{"formula": "calcite-type magnesium carbonate", "xc": "LAK", "bulk modulus [GPa]": 122, "experimental value": "bulk modulus 117 GPa (magnesite, single crystal, high-pressure single-crystal XRD)"}
{"formula": "fluorite cadmium fluoride", "xc": "r2SCAN", "mean atomic volume [Å^3/atom]": 13.0, "experimental value": "volume 13.03 Å³/atom (diffraction)"}
{"formula": "orthorhombic silicon diselenide", "xc": "PBEsol", "a [Å]": 6.301, "unit-cell parameter b [Å]": 9.301, "c-axis length [Å]": 5.856, "experimental value": "a = 6.003 Å (quoted from Pearson's Handbook, on the paper's own axes)"}
{"formula": "alpha-bismuth triborate", "sg": "C2", "xc": "r2SCAN", "atomisation energy per atom [eV/atom]": 6.05}
{"formula": "Rb3Nb2AsSe11", "sg": "Cc", "xc": "HSE06", "calculated bandgap [eV]": 2.02}
{"formula": "BaCoF4", "sg": "Cmc21", "xc": "r²SCANh", "calculated lowest direct bandgap [eV]": 3.86}
{"formula": "spinel sodium molybdate", "xc": "r²SCAN+D4", "calculated bandgap [eV]": 4.87, "experimental value": "optical gap 4.57 eV (absorption edge from [F(R)hv]^2 plot, UV-Vis diffuse reflectance)"}
{"formula": "ScCu2", "sg": "I4/mmm", "xc": "PBE", "a [Å]": 3.309, "c-axis length [Å]": 8.367}